Computed values

NdSiO (C2/m) / GGA-PBEsol (remark: not the ground state) / magnetic moment: 0.00 μB/atom
CoNi (C2/m) / SCAN / magnetic moment: 1.29 μB/atom [experiment: CoNi (Fm-3m): saturation moment per atom 1.2 μB (extrapolated to 0 K and infinite field, magnetic induction)]
EuNiSnGe2 (I4mm) / PBEsol+SOC / magnetic moment: 1.35 μB/atom
Co<sub>2</sub>ScO<sub>6</sub> (P-31m), with the lattice vectors of Co<sub>2</sub>BiO<sub>6</sub> / GGA-PBEsol / magnetic moment: 0.33 μB/atom
Pb<sub>2</sub>MnNSb (P4/mmm), with the lattice vectors of Pb<sub>2</sub>CaNSb / vdW-DF-C09 / magnetic moment: 0.97 μB/atom
ordered MnGa<sub>0.5</sub>Al<sub>0.5</sub> (P4/mmm) / LDA / magnetic moment: 0.95 μB/atom
FeCo<sub>4</sub>Ga<sub>3</sub> (R-3m) / GGA-PBEsol / magnetic moment: 0.65 μB/atom
ordered TiI2.5Br0.5 (Cm) / HSE / magnetic moment: 0.25 μB/atom
BaFePtP<sub>2</sub> (F222), ε = -4.5% along [110], all other strain components zero / HSE / magnetic moment: 0.00 μB/atom
KMnCl3 (Pm-3m), -2% biaxial strain in the (111) plane / SCAN+rVV10 / magnetic moment: 0.00 μB/atom
Fe<sub>3</sub>GeO<sub>4</sub> (I-42m), pressure: 6 GPa / LDA (remark: not the ground state) / magnetic moment: 1.50 μB/atom
CoGaGe (P4/nmm), -2.4% biaxial strain parallel to (001) / rMS-RPBEl / magnetic moment: 0.15 μB/atom
CoRu<sub>7</sub> (Fm-3m), with the lattice vectors of CoNi<sub>7</sub> / HSE / magnetic moment: 0.05 μB/atom
Heusler MnCo<sub>2</sub>Si (Fm-3m), -1.2% biaxial strain parallel to (001) / GGA-PBEsol / magnetic moment: 1.25 μB/atom [experiment: unstrained MnCo2Si (L2_1 full Heusler, Fm-3m): saturation moment per atom 1.268 μB (4 K, neutron diffraction)]
Co<sub>8</sub>Ga (I4/mmm) / GAM / magnetic moment: 1.52 μB/atom
MnFe3PtNi (Pmm2) / LDA (remark: doubtful) / magnetic moment: 0.80 μB/atom
Fe3TlGe2 (P6/mmm) / rMS-RPBEl (remark: not the ground state) / magnetic moment: 0.86 μB/atom
Co<sub>4</sub>AgIr (P4/mmm) / PBEsol+SOC / magnetic moment: 1.09 μB/atom
Fe2Ni5Pd5 (Pmmm), Pmmm order with 67% unlike pairs / r²SCAN / magnetic moment: 0.99 μB/atom
Nb<sub>2</sub>MoVS<sub>8</sub> (Pmm2) / rVV10 / magnetic moment: 0.15 μB/atom
RhNi4 (I4/mmm), +1% biaxial strain in the (001) plane / r²SCAN / magnetic moment: 0.79 μB/atom
FePt<sub>2</sub>Pd<sub>6</sub> (C2/m), [001]–[010] shear strain: +3% / HSE / magnetic moment: 0.73 μB/atom
Cr2Ru (P-3m1) / r2SCAN+rVV10 (remark: doubtful) / magnetic moment: 0.69 μB/atom
CrV<sub>2</sub>CN<sub>2</sub> (Fmmm), +1% biaxial strain parallel to (001) / r²SCAN (remark: doubtful) / magnetic moment: 0.00 μB/atom
Heusler Co<sub>2</sub>FeSi, +3% [111] uniaxial strain / LDA / magnetic moment: 1.22 μB/atom [experiment: unstrained Co2FeSi (Fm-3m): saturation moment per atom 1.49 μB (at 4.2 or 5 K)]
KNp<sub>2</sub>Te<sub>6</sub> (Immm), +1% biaxial strain parallel to (001) / GGA-PBEsol (remark: doubtful: the k-mesh, or the interpolation on it, may be too coarse) / magnetic moment: 0.69 μB/atom
MnSn<sub>2</sub>TaO<sub>8</sub> (Immm) / r2SCAN-L / magnetic moment: 0.33 μB/atom
PtCo<sub>3</sub>Al<sub>4</sub> (Im-3m) / LAK / magnetic moment: 0.27 μB/atom
Sr<sub>2</sub>CoZnO<sub>2</sub>Te<sub>2</sub> (P3m1) / LDA / magnetic moment: 0.32 μB/atom
Co2Au10InSn3 (Cm), spins alternating (110) planes / GGA-PBEsol / magnetic moment: 0.00 μB/atom
Co2IrNi3Ga2 (P-4m2), +1.5% biaxial strain in the (001) plane / r2SCAN+rVV10 / magnetic moment: 0.60 μB/atom
RbOsF<sub>6</sub> (R-3m) / r²SCAN / magnetic moment: 0.38 μB/atom